{"formula": "TaZn2", "sg": "Fd-3m", "xc": "mBEEF", "volume [Å³ per atom]": 14.3}
{"formula": "CoNi", "sg": "Pmma", "case": "at 20 GPa", "xc": "MACE-MPA-0 (machine-learned potential)", "volume [Å³ per atom]": 10.1}
{"formula": "CdGa3", "sg": "Cmmm", "case": "-2% uniaxial strain along [010]", "xc": "DFT-PBEsol", "remark": "doubtful: it relaxed to a cell whose proportions differ from the given one's by over 8%", "volume [Å³ per atom]": 18.7}
{"formula": "Ta5Ir4Pd", "sg": "P4/mmm", "xc": "PET-MAD-S 1.6 (machine-learned potential)", "volume [Å³ per atom]": 16.0}
{"formula": "Mo4Ru6CoNi", "sg": "Cm", "case": "-1.5% uniaxial strain along [001]", "xc": "DFT-PBEsol", "volume [Å³ per atom]": 13.5}
{"formula": "Cu2AlGaTe4", "sg": "Pc", "xc": "DFT-r2SCAN", "volume [Å³ per atom]": 27.4}
{"formula": "Sc3Zr2Co2", "sg": "C2/m", "case": "at 4 GPa", "xc": "DFT-r2SCAN", "volume [Å³ per atom]": 18.7}
{"formula": "Pd2AuTl", "sg": "P42/mmc", "xc": "DFT-PBEsol", "volume [Å³ per atom]": 16.9}
{"formula": "Ag2CoSnS4", "sg": "I-4", "case": "+1% biaxial strain in the (001) plane", "xc": "DFT-r2SCAN", "volume [Å³ per atom]": 22.6}
{"formula": "Be2Mg3Se2Te3", "sg": "R3m", "case": "+1% biaxial strain in the (0001) plane", "xc": "SCAN+rVV10", "volume [Å³ per atom]": 26.4}
{"formula": "P4S3", "sg": "R-3m", "xc": "r2SCAN+D3(BJ)", "volume [Å³ per atom]": 17.8, "experiment": "P4S3 (Pnma): volume = 24.29 Å³/atom (diffraction)"}
{"formula": "Zn4Cd6SeSTe8", "sg": "P1", "case": "-0.5% biaxial strain in the (001) plane", "xc": "Stillinger-Weber (force field)", "volume [Å³ per atom]": 29.8}